[DFT-HSE06] PtAg5 (space group P4/mmm): mean density of states in a window of roughly ±0.2 eV centred on EF = 0.257 states/eV per atom
[rev-vdW-DF2] HfNb (space group Fd-3m): mean density of states in a window of roughly ±0.2 eV centred on EF = 1.640 states/eV per atom, average Fermi velocity = 4.212 10⁵ m/s
[DFT-HSE06] Ca2PdSn3 (space group Cm): mean density of states in a window of roughly ±0.2 eV centred on EF = 0.304 states/eV per atom
[PET-OMat-S (machine-learned potential)] Cs2LiMn2NaTe4 (space group C222) (remark: not the ground state): heat of formation = -0.75 eV/atom
[PET-MAD-S 1.6 (machine-learned potential)] wurtzite AlAs (space group P63mc), [0001] axis strained uniaxially by -1.2%: average lattice thermal conductivity at 300 K = 89.48 W/m-K, lattice thermal conductivity perpendicular to the c axis at 300 K = 89.27 W/m-K, c-axis phonon thermal conductivity κph at T = 300 K = 89.91 W/m-K, direction-averaged lattice contribution to the thermal conductivity at 300 K with every element isotopically pure = 89.48 W/m-K [expt.: unstrained AlAs (F-43m): thermal conductivity 91 W/(m K) (300 K, handbook value); unstrained AlAs (sphalerite, F-43m): thermal conductivity 84 W/(m K) (300 K)]
[DFT (LDA)] Ni5SbSn (space group P4/mmm): computed band gap Eg = 0.00 eV
[DFT-PBEsol] Ge3N2O3 (space group Cmcm): heat of formation = -0.90 eV/atom
[MACE-MPA-0 (machine-learned potential)] O3RuY (space group Pnma), (010) biaxial strain, ε = +2.4% (remark: without LO-TO splitting): highest optical phonon frequency at Γ = 535 cm⁻¹